Q: What does r²SCAN+rVV10 give for BaMoP₂O₈ (space group C2/m, #12) ((001) in-plane biaxial strain of +0.8%) (remark: doubtful: differences from other cells or methods may come from unequal k-meshes, smearings or other settings)?
A: The maximum local spin moment is 1.772 μ_B.
In the lab, unstrained BaMoP2O8 (monoclinic yavapaiite-type, C2/m) shows an ordered moment of 1.42 μB (for Mo, 1.5 K, neutron powder diffraction).

Task: estimate the SevenNet-l3i5+D3(BJ) (machine-learned potential) result for Cd₃In₂SnO₈ (space group Cm, #8) ((010) in-plane biaxial strain of +0.8%).
Answer: strain energy 0.754 meV atom⁻¹ and avg. in-plane stress (+ = tension) 1.006 GPa

Task: estimate the DFT-r2SCAN result for ordered HfS₀.₂₅Se₁.₇₅ (space group P3m1, #156) (+2% equibiaxial strain in (0001), other strain components zero).
Answer: calculated smallest direct gap 1.585 eV

Task: estimate the DFT-PBE result for beta-CoAl (uniaxially strained by -1% along [111]).
Answer: calculated bandgap energy 0.0 eV
Experimentally, unstrained CoAl (Pm-3m) has a band gap of 0 eV (metallic, no gap).

Task: estimate the optB88-vdW result for rock-salt CaS.
Answer: Hill-averaged Poisson ratio 0.215, polycrystalline longitudinal sound velocity 6.760 km/s, polycrystalline transverse sound velocity 4.074 km/s and Debye temperature from elastic constants 470.6 K

Task: estimate the DFT-HSE06 result for CrWN2 (space group R-3m) (on the lattice of CrNbN2).
Answer: calculated bandgap energy 0.0 eV

Q: What does rSCAN give for InGaSc₂N₄ (space group P3m1, #156) (ordered P3m1 structure with 30% unlike-atom pairs) (remark: doubtful: it includes the strain energy of another functional's geometry)?
A: The heat of formation is -1.1 eV per atom.

Task: estimate the DFT-PBEsol result for Ba₂ZrTiO₆ (space group Fm3̄m, #225).
Answer: volume per atom 14 Å^3/atom

Task: estimate the r²SCAN+rVV10 result for a two-dimensional (2D) nanosheet of WSeTe (biaxial strain ε_∥ = +1.2%).
Answer: E_vac − E_CBM 3.9 eV

Task: estimate the DFT-r2SCAN result for Sn₂GeC₇ (space group Imm2, #44).
Answer: heat of formation 1.0 eV per atom

Task: estimate the DFT-PBE result for PdGe (space group F4̄3m, #216).
Answer: heat of formation 0.0 eV per atom

Task: estimate the B3LYP result for ordered Cd₀.₂Hg₀.₈S (space group I4̄m2, #119).
Answer: calculated bandgap energy 0.9 eV

Task: estimate the SevenNet-l3i5 (machine-learned potential) result for rock-salt LaTe (space group Fm-3m).
Answer: volume per atom 34 Å^3/atom
Experiment gives it a volume of 33.22 Å³/atom (diffraction).

Q: What does DFT-PBE give for PbSc₂B₂O₇ (space group R32, #155) (uniaxially strained by +1% along [0001])?
A: The strain energy is 0.317 meV atom⁻¹ and the uniaxial tensile stress (negative in compression) is 0.644 GPa.

Task: estimate the DFT-PBE result for WTiO₄ (space group Cmmm, #65) (+3.6% [100]/[010] shear strain).
Answer: mean distance to the closest neighbouring atom 1.992 Å, shortest bond length from O to its first coordination sphere 1.970 Å and longest O–neighbour distance in the first coordination sphere 2.030 Å

Q: What does PBE+D3(BJ) give for ordered Cd₀.₅Mg₀.₅Te (space group P3m1, #156) ((0001) in-plane biaxial strain of +1.6%)?
A: The volume per atom is 34 Å^3/atom.

Q: What does DFT-r2SCAN give for Al₄Zr₂C₅ (space group R3̄m, #166) ((0001) in-plane biaxial strain of +1.5%)?
A: The volume per atom is 12 Å^3/atom.
In the lab, unstrained Al4Zr2C5 (R3m) shows a volume of 11.86 Å³/atom (diffraction).

Task: estimate the DFT-r2SCAN result for La₃Ge₂N₃O₄ (space group I4̄m2, #119).
Answer: m_h* (harmonic average over directions) 1.078 m₀

Q: What does HSE06@PBE give for a two-dimensional (2D) nanosheet of Pt₃SeS₅?
A: The calculated smallest direct gap is 2.732 eV.

Task: estimate the DFT-PBEsol result for Fe₂RuNi (space group P2/m, #10) (with the lattice vectors of Fe₂CoNi).
Answer: average DOS within approximately ±0.2 eV of the Fermi level 1.414 states/eV per atom, ⟨v_F⟩ 2.542 10⁵ m/s and maximum local spin moment 1.903 μ_B

Q: What does vdW-DF-cx give for ordered WS₀.₇₅Te₁.₂₅ (space group Pm, #6) (uniaxially strained by +2% along [010])?
A: The average DOS within approximately ±0.4 eV of the Fermi level is 0.271 states/eV per atom.

Task: estimate the PBE+D3(BJ) result for CdSnO₂ (space group P4/nmm, #129).
Answer: calculated bandgap energy 1.0 eV

Q: What does DFT-r2SCAN give for Hf₂TiO₆ (space group P3̄m1, #164)?
A: The electron effective mass m* is 2.21 m₀.

Q: What does B3LYP give for CoZnTe₂ (space group P4̄m2, #115) ((001) in-plane biaxial strain of -1.5%) (remark: doubtful: the step to a band edge, which was taken from another method's bands, may not hold here)?
A: The calculated bandgap energy is 2.1 eV.